Simulation summary

When Ag (Fm-3m) is measured, the volume is 16.87 Å³/atom (diffraction). PET-OMat-S (machine-learned potential) gives face-centered cubic metallic silver a mean atomic volume of 18 Å³ per atom.
PBEsol predicts that ordered Cd0.5Hg0.5Te in P3m1, no. 156 has a mean atomic volume of 35 Å³ per atom.
Experimentally, unstrained Nd2CuO4 (I4/mmm) has a volume of 13.53 Å³/atom (diffraction). r²SCAN gives Nd2CuO4 in I4/mmm (+0.75% biaxial strain in the (001) plane) a mean atomic volume of 13 Å³ per atom.
LDA gives CuPt-ordered Ga0.5Al0.5As (-1.5% uniaxial strain along [0001]) a mean atomic volume of 22 Å³ per atom.
GFN1-xTB (tight binding) predicts that ordered In0.4Ga0.2Al0.4P in R3m, no. 160 has a mean atomic volume of 23 Å³ per atom.
PBEsol predicts that ordered Zr0.5Ti0.5Si2 in C2/m, no. 12 (-1.6% biaxial strain in the (100) plane) has a mean atomic volume of 15 Å³ per atom.
In the lab, unstrained LuOs3B2 (P6/mmm) shows a volume of 13.16 Å³/atom (diffraction). r²SCAN gives LuOs3B2 in P6/mmm, no. 191 (-0.8% biaxial strain in the (10-10) plane) a mean atomic volume of 13 Å³ per atom.
PBEsol predicts that Ag5NiSn2 in Pm, no. 6 has a mean atomic volume of 17 Å³ per atom.
MACE-MPA-0 (machine-learned potential) gives KLi2AuO2 in P1, no. 1 a mean atomic volume of 16 Å³ per atom.
PBEsol predicts that Ni4GeSi3 in Cmc21 has a mean atomic volume of 12 Å³ per atom.
GFN1-xTB (tight binding) gives GaAlAsP in Cm a mean atomic volume of 22 Å³ per atom.
RPBE predicts that Zn2HgSTe2 in P3m1 has a mean atomic volume of 30 Å³ per atom.
In experiments on Ni3Sn2S2 (R-3m), the volume is 16.19 Å³/atom (diffraction). PET-OMat-S (machine-learned potential) predicts that shandite Ni3Sn2S2 has a mean atomic volume of 17 Å³ per atom.
r²SCAN gives Pb3HfTi2O9 in Cmmm, no. 65 (at 8 GPa) a mean atomic volume of 12 Å³ per atom.
PET-MAD-S 1.6+D3(BJ) (machine-learned potential) predicts that ordered Ta0.5Nb0.5P in Imm2, no. 44 has a mean atomic volume of 16 Å³ per atom.
Experiment gives CaH2 (Pnma) a volume of 12.23 Å³/atom (293 K, diffraction). r2SCAN+rVV10 predicts that CaH2 (calcium dihydride) in Fm-3m, no. 225 has a mean atomic volume of 13 Å³ per atom.
PET-OMat-S (machine-learned potential) predicts that ordered LiTa0.5Nb0.5O3 in C2/m, no. 12 has a mean atomic volume of 13 Å³ per atom.
MACE-MPA-0 (machine-learned potential) gives Bi2FeInO6 in R3, no. 146 a mean atomic volume of 14 Å³ per atom.
Experiment gives IrSn (P63/mmc) a volume of 19.05 Å³/atom (diffraction). PBEsol predicts that NiAs-type IrSn has a mean atomic volume of 19 Å³ per atom.
RPBE gives MnFePdCo in P4mm a mean atomic volume of 14 Å³ per atom.
MACE-MPA-0 (machine-learned potential) gives AuCr2MnO4 in C2/m a mean atomic volume of 13 Å³ per atom.
PBEsol predicts that ordered CuIn0.75Ga0.25O2 in P2/m, no. 10 has a mean atomic volume of 13 Å³ per atom.
PBEsol gives Fe7Co5Ni2 in P2/m (-2% uniaxial strain along [001]) a mean atomic volume of 11 Å³ per atom.
rev-vdW-DF2 predicts that Sn2AsBr in Amm2, no. 38 (+3% uniaxial strain along [100]) has a mean atomic volume of 28 Å³ per atom.
PBE predicts that NdGeSi in Imma, no. 74 has a mean atomic volume of 22 Å³ per atom.
Measurements on GeS (Pnma) find a volume of 20.54 Å³/atom (diffraction). LDA predicts that cubic germanium(II) sulfide in Fm-3m, no. 225 has a mean atomic volume of 19 Å³ per atom.
r²SCAN predicts that MgIn2TiO6 in P4/mmm, no. 123 has a mean atomic volume of 11 Å³ per atom.
PBE gives RuAl2 in I4/mmm, no. 139 a mean atomic volume of 14 Å³ per atom.
GFN1-xTB (tight binding) gives 2H-aluminum monophosphide a mean atomic volume of 22 Å³ per atom.
SevenNet-0 (machine-learned potential) gives NbMnCoAl in F-43m a mean atomic volume of 13 Å³ per atom.
SevenNet-l3i5+D3(BJ) (machine-learned potential) predicts that Mg2In2O5 in C2/m, no. 12 has a mean atomic volume of 12 Å³ per atom.
PBEsol predicts that Li5PS4Cl2 in Amm2, no. 38 (+0.5% biaxial strain in the (001) plane) has a mean atomic volume of 18 Å³ per atom.